Formula & Space group & System & Method & Remark & Result & measured \\
\hline
rhombohedral cesium germanium tribromide & - & point defect Al$_{Ge}$, 1 in 7 & PBEsol & - & lattice constant a 7.718 Å; lattice constant c 9.468 Å; mean distance from the doped site to its 6 nearest neighbours 2.584 Å; change in volume per atom -2.238 % & - \\
MgZn4O5 & Cm & - & PBEsol & - & lattice constant a 10.69 Å; lattice constant b 3.234 Å; lattice constant c 7.889 Å; density 5.129 g/cm³; mean distance to the nearest neighbour 1.969 Å; β of the conventional cell 119.7 ° & - \\
TaSiC2 & P63mc & - & PBE & - & lattice constant a 3.214 Å; lattice constant c 11.13 Å; density 7.771 g/cm³; mean distance to the nearest neighbour 1.970 Å; shortest distance between two atoms 1.939 Å & - \\
tetragonal Co$_2$ZrSi$_2$ & I4/mmm, no. 139 & point defect Ga$_{Si}$, 1 in 10 & PBEsol & - & lattice constant a 3.717 Å; lattice constant c 9.605 Å; mean distance from the doped site to its 5 nearest neighbours 2.314 Å; change in volume per atom 0.897 % & - \\
tetragonal MgCdSn$_2$P$_4$ & I-4, no. 82 & - & PBEsol & - & lattice constant a 5.895 Å; lattice constant c 11.48 Å & - \\
tetragonal BaIn$_4$Si$_3$ & P4/mmm, no. 123 & - & PBE & - & lattice constant a 4.700 Å; lattice constant c 9.537 Å & - \\
InGa3Sb4 & P-43m & - & PBE & - & lattice constant a 6.326 Å & - \\
Hg3Zn3Se5Te & P3m1 & - & r2SCAN & - & lattice constant a 4.209 Å; lattice constant c 21.12 Å & - \\
α-NaFeO2-type SrHfN$_2$ & R-3m, no. 166 & - & LDA & - & lattice constant a 3.293 Å; lattice constant c 17.47 Å; density 8.934 g/cm³; mean distance to the nearest neighbour 2.316 Å; shortest distance between two atoms 2.226 Å & a = 3.345, c = 17.678 Å (powder X-ray diffraction) \\
MgInAlO4 & R3m & - & PBEsol & - & lattice constant a 3.285 Å; lattice constant c 25.17 Å & - \\
SnSiO4 & P2 & Sb substituting for Sn (site 2 of 2), 1 in 6 & PBE & - & lattice constant a 5.310 Å; lattice constant b 5.656 Å; lattice constant c 9.879 Å; mean distance from the doped site to its 4 nearest neighbours 1.985 Å; change in volume per atom -0.668 % & - \\
orthorhombic nickel monosilicide & Pmmn, no. 59 & point defect Cu$_{Ni}$, 1 in 16 & r2SCAN & doubtful: the k-mesh, or the interpolation on it, may be too coarse & lattice constant a 2.952 Å; lattice constant b 3.294 Å & - \\
rhombohedral iron palladium & R-3m, no. 166 & - & PBE & - & lattice constant a 2.715 Å; lattice constant c 13.05 Å & - \\
rhombohedral MgZnSe$_2$ & R-3m, no. 166 & point defect Ga$_{Zn}$, 1 in 7 & PBE & - & lattice constant a 3.857 Å; lattice constant c 18.91 Å; mean distance from the doped site to its 6 nearest neighbours 2.709 Å; change in volume per atom 0.682 % & - \\
tetragonal MnHg$_2$S$_3$ & I-4m2, no. 119 & point defect Bi$_{Hg}$, 1 in 8 & PBEsol & - & lattice constant a 4.043 Å; lattice constant c 17.50 Å; mean distance from the doped site to its 4 nearest neighbours 2.706 Å; change in volume per atom 2.429 % & - \\
monoclinic ZrSSe & C2/m, no. 12 & - & r2SCAN+D3(BJ) & - & lattice constant a 13.65 Å; lattice constant b 3.727 Å; lattice constant c 6.450 Å; density 4.607 g/cm³; mean distance to the nearest neighbour 2.604 Å; β of the conventional cell 117.3 ° & - \\
orthorhombic NiFe & Fmmm, no. 69 & - & PBEsol & - & lattice constant a 4.918 Å; lattice constant b 7.037 Å; lattice constant c 9.993 Å & - \\
rhombohedral ScInO$_3$ & R3c, no. 161 & - & PBEsol & - & lattice constant a 5.402 Å; lattice constant c 14.41 Å; density 5.682 g/cm³; mean distance to the nearest neighbour 2.070 Å; mean distance from Sc to its 6 nearest neighbours 2.122 Å & - \\
rhombohedral PtCuAl$_4$ & R-3m, no. 166 & point defect Cd$_{Al}$ (4-fold site), 1 in 16 & r2SCAN & - & lattice constant a 4.138 Å; lattice constant c 20.35 Å; mean distance from the doped site to its 4 nearest neighbours 2.634 Å; change in volume per atom 1.748 % & - \\
scheelite-type PWO & - & - & r2SCAN & - & lattice constant a 5.491 Å; lattice constant c 12.02 Å; density 8.341 g/cm³; mean distance to the nearest neighbour 1.933 Å; mean distance from W to its 4 nearest neighbours 1.798 Å & a = 5.47, c = 12.063 Å (290 K, diffraction), density = 8.23 g/cm³ (scheelite, single crystal, X-ray density, X-ray diffraction) \\
monoclinic In$_5$PAs$_4$ & Cm, no. 8 & point defect Ga$_{In}$ (site 2 of 5), 1 in 15 & PBEsol & - & lattice constant a 7.372 Å; lattice constant b 4.258 Å; lattice constant c 17.57 Å; mean distance from the doped site to its 4 nearest neighbours 2.481 Å; change in volume per atom -1.401 % & - \\
rhombohedral RuCo$_3$Si$_4$ & R3, no. 146 & point defect Bi$_{Si}$ (next to 5 Co, 2 Ru and 6 Si), 12.5% Bi & PBE & - & lattice constant a 6.590 Å; lattice constant c 8.010 Å; mean distance from the doped site to its 13 nearest neighbours 2.771 Å; change in volume per atom 8.244 % & - \\
tetragonal Al$_2$CoCu & P4/mmm, no. 123 & - & PBEsol & - & lattice constant a 2.835 Å; lattice constant c 5.977 Å & - \\
antifluorite potassium hexachloroplatinate(IV) & - & - & PBEsol & - & lattice constant a 9.711 Å; density 3.524 g/cm³; mean distance to the nearest neighbour 2.564 Å; mean distance from K to its 12 nearest neighbours 3.435 Å & a = 9.649 Å (8 K, diffraction), density = 3.499 g/cm³ (cubic, 297 K) \\
monoclinic W$_2$Mo$_2$S$_7$Se & Cm, no. 8 & point defect Sb$_{W}$ (site 2 of 2), 1 in 4 & PBE+D3(BJ) & - & lattice constant a 24.76 Å; lattice constant b 3.254 Å; lattice constant c 5.633 Å; mean distance from the doped site to its 6 nearest neighbours 2.540 Å; change in volume per atom 4.161 % & - \\
rhombohedral manganese(II) sulfide & R-3m, no. 166 & - & PBEsol & - & lattice constant a 3.572 Å; lattice constant c 8.645 Å & - \\
trigonal Hf$_2$ZrSe$_6$ & P-3m1, no. 164 & point defect Ti$_{Zr}$, 1 in 4 & PBE+D3(BJ) & - & lattice constant a 3.706 Å; lattice constant c 18.13 Å; mean distance from the doped site to its 6 nearest neighbours 2.587 Å; change in volume per atom -1.309 % & - \\
hexagonal-diamond germanium & P6$_3$/mmc, no. 194 & point defect Al$_{Ge}$, under +2.4% of biaxial strain in the (0001) plane, 2.08% Al & PBEsol & - & lattice constant a 4.102 Å; lattice constant c 6.559 Å; mean distance from the doped site to its 4 nearest neighbours 2.497 Å; change in volume per atom -0.009 % & - \\
rock-salt potassium iodide & - & - & PBE & - & lattice constant a 7.187 Å & a = 7.05 Å (298 K) \\
monoclinic B$_2$NAs & C2/m, no. 12 & - & PBE & - & lattice constant a 13.23 Å; lattice constant b 2.634 Å; lattice constant c 5.380 Å; β of the conventional cell 104.4 ° & - \\
trigonal In$_2$GaAsSb$_2$ & P3m1, no. 156 & - & r2SCAN & - & lattice constant a 4.436 Å; lattice constant c 10.88 Å & - \\
gallium(II) selenide & - & freestanding sheet & PBEsol & - & lattice constant a 3.753 Å; mean distance to the nearest neighbour 2.455 Å; height between the outermost atoms 4.810 Å; mean distance from Se to its 3 nearest neighbours 2.469 Å & - \\